K2GaBO4 (F-43m); DFT (r2SCAN) (remark: without LO-TO splitting); highest zone-center phonon: 1042 cm-1
MnCr2O4 (F-43m), -1% biaxial strain in the (001) plane; SevenNet-0 (machine-learned potential); volume: 11.3 Å³/atom [measured: unstrained MnCr2O4 (Fd-3m): volume 10.72 Å³/atom (diffraction)]
CdZnSeTe (P3m1), +0.5% biaxial strain in the (0001) plane; DFT-PBEsol; lattice constant a: 4.285 Å; lattice constant c: 7.107 Å; density: 5.647 g/cm³; mean distance to the nearest neighbour: 2.593 Å; shortest distance from Te to its first shell of neighbours: 2.628 Å; longest distance from Te to its first shell of neighbours: 2.748 Å
SrZnSe<sub>2</sub> (P3m1), under 0.5 GPa pressure; DFT-PBE; lattice constant a: 4.398 Å; lattice constant c: 7.567 Å; density: 4.073 g/cm³; mean distance to the nearest neighbour: 2.605 Å; mean distance from the Se site to its first shell of neighbours: 2.681 Å
HfWTi<sub>2</sub>O<sub>8</sub> (Pmmm); DFT-PBEsol; volume: 11.2 Å³/atom
YSc<sub>3</sub>AlN<sub>5</sub> (R3m); DFT-PBEsol; volume: 11.2 Å³/atom
double perovskite MgLa<sub>2</sub>TiO<sub>6</sub>, +3% equibiaxial strain in (001), other strain components zero; PET-MAD-S 1.6 (machine-learned potential); energy relative to the unstrained cell: 21.89 meV/atom; mean in-plane stress, positive in tension: 9.012 GPa
SnPtS<sub>4</sub> (P-3m1), (0001) biaxial strain, ε = +1%; DFT (LDA) (remark: doubtful: the gap is so narrow that the bands may be inverted); hole mass (harmonic mean over directions): 1.029 m_e
bcc Fe (Im-3m), +0.75% uniaxial strain along [110]; SCAN; calculated band gap: 0.00 eV [measured: unstrained Fe (Im-3m): band gap 0 eV (a metal, no gap)]
ordered Hf<sub>1.5</sub>Zr<sub>0.5</sub>N (Amm2), under 5 GPa pressure; DFT-PBEsol; calculated band gap: 0.00 eV
Mo3Ag (Pm-3m), on the lattice of Mo3Ni; DFT-PBEsol; mean distance to the nearest neighbour: 2.705 Å; mean distance from the Ag site to its 12 nearest neighbours: 2.705 Å
ZrMnSn<sub>2</sub> (Pmm2), nonmagnetic calculation; DFT (r2SCAN); calculated band gap: 0.00 eV
CuSbS2 (R-3m); PET-OMAD-S (machine-learned potential); bulk modulus: 86 GPa [measured: CuSbS2 (Pnma): bulk modulus 49 GPa (single crystal, synchrotron single-crystal XRD in neon)]
MoSSe (P-6m2), sheared by +4.5% between the [1-100] and [0001] axes; rev-vdW-DF2; energy relative to the unstrained cell: 1.938 meV/atom; shear stress: 0.650 GPa
ordered Ge<sub>0.625</sub>Si<sub>0.375</sub> (P3m1), under 2 GPa pressure; DFT-PBEsol; calculated band gap: 0.17 eV
LaLuAl2O6 (R32), +2% biaxial strain in the (0001) plane; DFT-PBE (remark: doubtful); energy relative to the unstrained cell: 11.21 meV/atom
GeSc<sub>2</sub>Sb<sub>2</sub>Te<sub>7</sub> (P3m1); rVV10 (remark: without LO-TO splitting); highest zone-center phonon: 228 cm-1
Al<sub>7</sub>Te<sub>10</sub> (R32), (10-10) biaxial strain, ε = -0.5%; PET-OMat-S (machine-learned potential); energy relative to the unstrained cell: 0.214 meV/atom; mean in-plane stress, positive in tension: -0.209 GPa
stannite Cu2ZnGeSe4 (I-42m), +1% biaxial strain in the (001) plane; DFT-PBEsol; strain normal to the (001) plane: -1.263 %
Ti<sub>2</sub>RuCu (P2<sub>1</sub>/m); PET-OMat-S (machine-learned potential); bulk modulus: 133 GPa
TaNbMo<sub>2</sub>C<sub>2</sub> (P3m1), P3m1-ordered, unlike-pair fraction 30%; AM05 (remark: doubtful: it includes the strain energy of another functional's geometry); energy relative to the P3m1 order with 40% unlike pairs: 4.459 meV/atom
Ge3C (P2/m), +1.2% biaxial strain in the (001) plane; DFT-PBE; density of states within about 0.2 eV of the Fermi level: 0.166 states/eV per atom; energy relative to the unstrained cell: 2.320 meV/atom; mean in-plane stress, positive in tension: 1.731 GPa
InGa3As4 (P-4m2); SCAN; calculated band gap: 0.35 eV [measured: In0.25Ga0.75As (alloy, F-43m): band gap 1.18 eV (film, strained on GaAs, optical measurement)]
MnPtNi2 (Pmmm); MACE-MPA-0 (machine-learned potential); formation energy: -0.13 eV/atom
CsBiZr<sub>2</sub>O<sub>6</sub> (P4/mmm); HSE06@PBE; calculated band gap: 3.38 eV
Sr<sub>2</sub>TiNbO<sub>6</sub> (P4/mmm); SCAN (remark: doubtful: it includes the strain energy of another functional's geometry); formation energy: -3.37 eV/atom
ordered Si<sub>0.5</sub>Ge<sub>0.5</sub>O<sub>2</sub> (P2<sub>1</sub>), (001) biaxial strain, ε = -1.5%; DFT-PBE; volume: 15.7 Å³/atom
Mg<sub>3</sub>CO (Cmme); DFT-PBE; formation energy: -0.44 eV/atom
Ga5P2As3 (I-4m2), -1.6% biaxial strain in the (001) plane; DFT-PBE; hole mass (harmonic mean over directions): 0.101 m_e; energy relative to the unstrained cell: 4.376 meV/atom; mean in-plane stress, positive in tension: -1.970 GPa
Sb, sheet; MACE-MPA-0 (machine-learned potential); mean in-plane Young's modulus of the sheet: 26.34 N/m
Ba4Hf3VO12 (P4/mmm); PBE+U; volume: 14.3 Å³/atom
BaReO<sub>3</sub> (P6<sub>3</sub>/mmc); DFT-PBEsol; density of states at the Fermi level: 0.153 states/eV per atom